First-principles data

PBEsol predicts that Hf6CN5 (P-3m1) (under uniaxial strain of +0.5% in the [1-100] direction) has a N(E) within ~0.4 eV of E_F of 0.271 states/eV per atom, a strain-induced change in total energy of 0.326 meV atom⁻¹ and a uniaxial stress σ (positive in tension) of 1.918 GPa.
HSE06@PBE gives Ga2Se3 (P6122) a theoretical E_gap of 2.1 eV. When Ga2Se3 (β, Cc) is measured, the band gap is 1.98 eV (300 K, electrical).
EAM (force field) gives L12 Pd3Pt a polycrystalline P-wave velocity of 4.684 km/s, a polycrystalline transverse sound velocity of 2.031 km/s and a Debye temperature Θ_D from the average sound velocity of 279.3 K.
BLYP gives Hf3SnO8 (P-43m) a lowest optical-branch frequency at the BZ center (negative for an imaginary mode) of 96.70 cm-1, a direction-averaged optical dielectric constant of 5.127, a n_∞ (orientational average) of 2.264 and an optical anisotropy Δn (n_e − n_o) of 0.000.
rev-vdW-DF2 predicts that PdNi3GeSi3 (Pm) has a theoretical E_gap of 0.0 eV.
PBE predicts that Zn2SSe (R3m) (under uniaxial strain of +0.75% in the [1-100] direction) has a cell length a of 3.967 angstrom, a unit-cell parameter c of 19.33 angstrom, a density of 4.596 g/cc, a mean distance to the closest neighbouring atom of 2.388 angstrom, a minimum first-shell coordination distance d_min of Zn of 2.354 angstrom and a distance from zinc to the furthest atom in its first coordination sphere of 2.479 angstrom.
GFN1-xTB (tight binding) predicts that Nb2WMoS8 (P-6m2) (+0.5% uniaxial strain along [11-20]) (remark: doubtful: it relaxed to a cell whose proportions differ from the given one's by over 8%) has an atomic volume of 17 A^3/atom.
PET-OMat-S (machine-learned potential) predicts that CoNi3GeSi (P3m1) has a bulk modulus B of 196 GPa.
PET-OMAD-S (machine-learned potential) gives YSc5N6 (P2/m) a lowest optical-branch frequency at the BZ center (negative for an imaginary mode) of 163.8 cm-1.
vdW-DF-C09 gives Li3In2 (R-3m) a N(E) within ~0.2 eV of E_F of 0.211 states/eV per atom.
rigid-ion Morse (force field) gives Sc2Ge2O7 (Fd-3m) (+0.8% biaxial strain in the (111) plane) a strain-induced change in total energy of 1.110 meV atom⁻¹ and an average in-plane stress (σ_xx + σ_yy)/2 (tensile > 0) of 2.150 GPa.
CHGNet 0.3.0+D3(BJ) (machine-learned potential) gives TiO2 (P42/nmc) an atomic volume of 10 A^3/atom. Experiment gives TiO2 (P42/mnm) a volume of 10.41 Å³/atom (diffraction).
PBE predicts that TiNiCoAl (P4mm) has a theoretical E_gap of 0.0 eV.
GW (G₀W₀@PBE) predicts that CO2 (P6222) (at a pressure of 9 GPa) has a theoretical minimum vertical band gap of 9.554 eV.
PBE+SOC gives Pb3SiS (P3m1) (at a pressure of 2 GPa) a N(E) within ~0.2 eV of E_F of 0.480 states/eV per atom.
SevenNet-l3i5 (machine-learned potential) predicts that Cu2GaAlO4 (C2/m) (remark: without LO-TO splitting) has an ω_max(Γ) of 722 cm-1.
PET-OMat-S (machine-learned potential) gives Ru3Co2Ni3 (P-4m2) a bulk modulus B of 207 GPa.
HSE06 gives Fe2SbTe (P-6m2) a magnetic moment of 1.1 Bohr magnetons per atom.
PBEsol gives γ-CuBr (F-43m) ((001)-plane biaxial strain: +1%) an atomic volume of 22 A^3/atom. In experiments on unstrained CuBr (F-43m), the volume is 23.03 Å³/atom (diffraction).
PBE+D3 predicts that defect chalcopyrite CdGa2Se4 (I-4) (+1.5% biaxial strain in the (110) plane, other dimensions held) has an electron effective mass of 0.14 mₑ. As measured, unstrained CdGa2Se4 (I-4) has an electron mass of 0.14 m_e (single crystal, 13 K, analysis of measured exciton spectra).
HSE06 predicts that HfGeO4 (I41md) has a theoretical E_gap of 3.5 eV.
SevenNet-l3i5 (machine-learned potential) gives Ta2Nb2CN3 (P-6m2) an elastic modulus C44 of 143.2 GPa, a VRH Poisson's ratio of 0.335, a polycrystalline P-wave velocity of 6.561 km/s, a polycrystalline transverse sound velocity of 3.269 km/s and a Debye temperature Θ_D from the average sound velocity of 488.8 K.
PBE+D3(BJ) predicts that δ1-MoN has an enthalpy of formation of -0.4 eV/atom. As measured, MoN (phase not stated) has a formation enthalpy of -70 kJ/mol.
LDA gives SrPbSn2O6 (I-42m) a theoretical E_gap of 1.3 eV.